Computed values

Formula & Symmetry & System & Functional & Remark & Result & expt. \\
\hline
Hf1 S8 Zr3 & I-42m, #121 & - & GGA-PBE & - & conduction-band effective mass 0.28 mₑ & - \\
Fe1 Mn1 Ni2 & P4/mmm, #123 & -3% biaxial (001) strain at constant perpendicular cell length & GGA-PBEsol & - & calculated band gap 0.0 eV & - \\
cubic CaTiO3 & Pm-3m & - & GGA-PBEsol & - & mean atomic volume 11 Å³/atom & CaTiO3 (Pnma): volume 11.18 Å³/atom (298 K, diffraction) \\
Y3Ag4 & R-3 & - & r²SCAN & - & crystal density 7.185 g cm⁻³; average distance from each atom to its closest neighbor 2.928 Å; unit cell dimension a 13.56 Å; lattice parameter c 6.075 Å; average distance from the Ag site to the atoms in its nearest-neighbour shell 3.189 Å & - \\
Bi1 O6 Pb2 Sc1 & P4/mmm, #123 & - & MACE-MPA-0 (machine-learned potential) & - & formation enthalpy -1.7 eV atom⁻¹ & - \\
Fe4 Si3 Sn1 & R3, #146 & - & SevenNet-0 (machine-learned potential) & - & compression modulus 151 GPa & - \\
Se2 Ta1 Te2 Zr1 & P-6m2, #187 & constrained to the WTaSe$_2$Te$_2$ lattice & rev-vdW-DF2 & - & N(E) within ~0.2 eV of E$_F$ 0.901 states/eV per atom & - \\
Nb1 Se1 Te1 & P6$_3$mc, #186 & - & r2SCAN+rVV10 & - & formation enthalpy -0.7 eV atom⁻¹ & - \\
O4 Si1 Sn1 & F-43m, #216 & - & SevenNet-0 (machine-learned potential) & - & mean atomic volume 23 Å³/atom & - \\
zinc-blende ZnS & F-43m, #216 & - & r²SCAN & - & calculated band gap 2.7 eV & band gap 3.54 eV (β, 300 K) \\
Mo1 P3 Ta1 W1 & P-6, #174 & - & PET-OMAD-S (machine-learned potential) & - & mean atomic volume 15 Å³/atom & - \\
Mn3GaN & P4/mmm & +3% biaxial strain in the (001) plane & GGA-PBE & not the ground state & magnetic moment per atom 0.0 Bohr magnetons per atom & - \\
Ge3 N8 Si3 & C2, #5 & - & HSE06@PBE & - & calculated band gap 4.2 eV & - \\
Al2 La3 O9 Ti1 & P4/mmm, #123 & +2% uniaxial deformation along [110] & GGA-PBE & - & mean atomic volume 12 Å³/atom & - \\
Ge1 Sn1 & R-3m, #166 & (11-20) in-plane biaxial strain of -1.5% & PET-OMat-S (machine-learned potential) & - & mean atomic volume 30 Å³/atom & - \\
Re1 S4 Ta1 & - & two-dimensional (2D) nanosheet & GGA-PBE & - & electron affinity χ 4.3 eV & - \\